Compound  Space group  System  measured  Theory  Remark  Result
Zr2O  P4_2/mnm, #136  -  -  r2SCAN  -  average volume per atom 16 Å3/atom
Hf3ZrO8  I-42m  +2% biaxial strain in the (001) plane, other dimensions held  -  PBEsol  -  ΔE vs. the undeformed cell 16.27 meV/atom; average in-plane stress (tensile positive) 11.37 GPa
BeMgGe2P4  I-4, #82  -  -  PBEsol  without LO-TO splitting  highest-frequency Γ mode without LO–TO splitting 533 cm⁻¹
vacancy-ordered double perovskite cesium tellurium bromide  Fm-3m, #225  -  optical gap 1.9 eV (powder, absorption edge)  PBEsol  -  theoretical band gap E_g 1.9 eV
BaGe7P12  R-3, #148  -  -  r2SCAN  -  average volume per atom 22 Å3/atom
Ca2ZnAsSb  Cmc21  -  -  PET-OMAD-S (machine-learned potential)  -  enthalpy of formation -0.9 eV atom⁻¹
Pd7Fe  I4/mmm, #139  -  -  PBEsol+SOC  -  total magnetic moment per atom 0.7 μ_B/atom
VIr  Pm-3m  -  -  vdW-DF-cx  -  density of electronic states g(E) within roughly 0.2 eV on either side of the Fermi level 1.489 states/eV per atom; mean Fermi speed 3.061 10⁵ m/s; spin polarization P close to the Fermi level 42.92 %; largest atomic spin magnetic moment 1.226 μB